First-principles data

crystal; space group; system; functional; remark; result; observed
Al2Ti2O7 (aluminum titanium oxide); C2/c; -; HSE12; -; calculated smallest direct gap 5.966 eV; -
ordered CdGe0.5Si0.5N2; I-42m; +3% biaxial strain in (001), no Poisson relaxation; mBJ; -; calculated smallest direct gap 1.352 eV; -
ordered Hg0.6Zn0.4Se0.2Te0.1S0.7; Pm; -; B3LYP; doubtful; calculated smallest direct gap 0.447 eV; -
CdI2-type silicon(IV) sulfide; -; -; HSE06+D3(BJ); -; "calculated smallest direct gap 2.887 eV; median energy of the optical transitions 7.481 eV"; -
ordered AlSb0.5As0.5; R-3m; -; r2SCAN+D4; -; calculated smallest direct gap 0.887 eV; -
Sn3Zr2SSe9; P3m1; -; HSE06+D3; -; calculated smallest direct gap 1.626 eV; -
Lu3NbO7 (lutetium niobium oxide); Cmcm; at the lattice parameters of La3NbO7; HSE06 hybrid DFT; -; "calculated smallest direct gap 4.269 eV; hole mass (harmonic mean over directions) 1.653 m_e"; unstrained Lu3NbO7 (alloy, Fm-3m): band gap = 3.8 eV (absorption edge in optical transmission)
Ge2N2O; Cmc2_1; +2% [010] uniaxial strain, lateral dimensions fixed; mBJ; -; calculated smallest direct gap 4.564 eV; -